crystal	space group	system	measured	method	computed direct gap Eg,dir [eV]
ordered Sc0.5In0.5N	P4/mmm, tetragonal	at a pressure of 12 GPa	-	GW (G₀W₀@LDA)	2.239
Ca3NSb	Pm-3m	-	-	HSE03	0.924
AlAs (aluminium arsenide)	-	at a pressure of 0.5 GPa	AlAs (zinc blende, F-43m) at ambient pressure: smallest direct gap 3.03 eV (300 K)	GW (G₀W₀@PBE)	3.014
AlB2N3	I-4m2, tetragonal	(100) in-plane biaxial strain of +0.5%	-	HSE06@PBE	4.974
2H-elemental silicon	-	+0.75% shear deformation between [1-100] and [11-20]	unstrained Si (Fd-3m): smallest direct gap 3.37 eV (298 K)	GW (G₀W₀@PBE)	1.609
Cs2TeI6 (cesium hexaiodotellurate(IV))	Fm-3m, cubic	at a pressure of 1 GPa	-	LDA	1.193
cubic BAs	F-43m	-	smallest direct gap 4.12 eV (zinc blende, 300 K, spectroscopic ellipsometry)	GW (G₀W₀@PBEsol)	4.112
vacancy-ordered double perovskite cesium hexachlorotellurate(IV)	-	-	-	LDA	2.700
B1 rubidium iodide	-	at a pressure of 1 GPa	RbI (rocksalt, Fm-3m) at ambient pressure: band gap 6.1 eV	GW (G₀W₀@PBE)	6.085
rock-salt silver monochloride	-	-	smallest direct gap 5.15 eV (single crystal, direct transition at zone centre)	PBEsol	3.068
KLaS2 (potassium lanthanum sulfide)	R-3m, rhombohedral	+4.5% (0001) biaxial strain, out-of-plane dimension fixed	-	LDA	2.873
GaAs (gallium monoarsenide)	-	(001) in-plane biaxial strain of +1.5%	unstrained GaAs (zincblende, F-43m): band gap 1.42 eV (300 K, spectroscopic ellipsometry)	PBEsol	0.192
K2Pt	Fm-3m, cubic	-	-	GW (G₀W₀@PBE)	2.516
alpha-quartz beryllium difluoride	-	-	-	HSE06@PBE	10.99
w-BN	P63mc	-3.6% biaxial strain in the (10-10) plane	BN (hexagonal layered, P63/mmc): smallest direct gap 6.36 eV (film, 300 K, photocurrent excitation spectroscopy)	HSE06@PBE	9.318
Cs2AgSbCl6 double perovskite	Fm-3m	+3.6% biaxial strain in the (111) plane, other dimensions held	-	HSE06@PBE	3.270
MgZn2O3	P3m1, trigonal	-	MgZn2O3 (alloy, P63mc): band gap 3.99 eV (film, optical transmission)	PBEsol	1.218
α-quartz SiO2	P3121	+2% biaxial strain in the (0001) plane, other dimensions held	unstrained SiO2 (P42/mnm): optical gap 8.75 eV (single crystal, 290 K, optical absorption threshold)	HSE06@PBE	7.872
tetragonal PbTiO3	P4mm	+0.8% biaxial strain in the (001) plane	-	GW (G₀W₀@PBE)	3.896
GaAl2N3	P3m1, trigonal	(0001) in-plane biaxial strain of -1%	GaAl2N3 (alloy, P63mc): band gap 4.87 eV (film, optical transmittance and reflectance)	HSE06	4.385
LaI3 (lanthanum(III) iodide)	Fm-3m, cubic	-	-	rSCAN	1.548
ordered Cd0.5Zn0.5Se	P-4m2, tetragonal	-	Cd0.5Zn0.5Se (alloy, F-43m): band gap 2.1 eV (experimental value quoted from Adachi's 2009 compilation)	HSE06@PBE	1.637
zinc-blende BeS	F-43m	-	-	HSE06@PBE	6.829
vacancy-ordered double perovskite cesium chlorostannate	-	(001) in-plane biaxial strain of -0.5%	unstrained Cs2SnCl6 (vacancy-ordered double perovskite, Fm-3m): band gap 3.9 eV	r²SCAN	3.176